Simulation summary

HSE06 gives the (001) surface plane of SnFr₂I₄ (No. 139) (9.6 Å thick) a computed lowest direct bandgap of 1.438 eV.

HISS predicts that the (11-20) surface of MgHg3SeTe3 (R3m) (11.3 Å film) has a computed lowest direct bandgap of 1.561 eV.

HSE06 predicts that the (010) surface plane of Cd₂Pb₄S₃Se₃ (No. 12) (12.4 Å thick) has a computed lowest direct bandgap of 1.899 eV.

LDA gives the (010) surface plane of Ca₂GeS₄ (No. 70) (12.1 Å thick) a computed lowest direct bandgap of 2.088 eV.

optB88-vdW gives Pt₂S₃Se (No. 10) a computed lowest direct bandgap of 0.619 eV.

HSE12s predicts that the (100) surface plane of ZnRb₂AsH (No. 11) (13.4 Å thick) has a computed lowest direct bandgap of 1.811 eV.

HISS gives HfTl₂Se₃ (No. 11) a computed lowest direct bandgap of 1.574 eV.

HISS gives LiBaBi (P4/nmm) a computed lowest direct bandgap of 0.805 eV.

HSE06 gives the (11-20) surface plane of CaSrNCl (No. 160) (7.5 Å thick) a computed lowest direct bandgap of 1.736 eV.

SCAN+rVV10 gives sodium hydrogen fluoride (No. 58) a computed lowest direct bandgap of 7.830 eV.

N12-SX predicts that a (100) surface slab of AgMgRbTe₂ (about 9 Å thick, with sulfur in place of the outermost tellurium) has a computed lowest direct bandgap of 1.990 eV.

GW (G₀W₀@PBE) predicts that the (110) surface plane of zircon-type scandium orthovanadate (No. 141) (7.2 Å thick) has a computed lowest direct bandgap of 5.250 eV. In experiments on bulk ScVO4 (I41/amd), the optical gap is 3.49 eV (77 K, lowest band of the luminescence excitation spectrum).

N12-SX gives ZnMgSSe (No. 186) a computed lowest direct bandgap of 3.186 eV.

r2SCAN predicts that the (010) surface plane of Al₃In₂As₅ (No. 8) (6.2 Å thick) has a computed lowest direct bandgap of 1.016 eV.

EV93 predicts that a 2D sheet of SnGeS₂Se₂ (No. 11) (2-layer) has a computed lowest direct bandgap of 0.778 eV.

HSEsol predicts that the (001) surface plane of PbTe₂ (No. 205) (15.3 Å thick) has a computed lowest direct bandgap of 1.070 eV.

HSE12s+SOC gives the (100) surface plane of MgBa₂F₆ (No. 139) (8.0 Å thick) a computed lowest direct bandgap of 8.118 eV.

HSE06 predicts that a (11-20) film of FrZnBi (about 9 Å thick) has a computed lowest direct bandgap of 1.224 eV.

PBEsol gives the (010) surface plane of CdCu₂SiSe₃Te (No. 8) (12.3 Å thick) a computed lowest direct bandgap of 1.097 eV.

HSE12s predicts that the (010) surface of SrSiO3 (Pna21) (11.3 Å film) has a computed lowest direct bandgap of 5.552 eV.

LDA predicts that Y₂Ba₃O₆ (No. 139) has a computed lowest direct bandgap of 2.493 eV.

PBEsol predicts that the (010) surface plane of Cd₃Se₂Te (No. 43) (6.6 Å thick) has a computed lowest direct bandgap of 1.520 eV.

HSE06 predicts that the (0001) surface plane of magnesium zirconium trioxide (No. 148) (9.4 Å thick) has a computed lowest direct bandgap of 5.764 eV.

PBEsol+D3(BJ) gives a sheet of InGeS3 (P-31m) (1 layer) a computed lowest direct bandgap of 2.094 eV.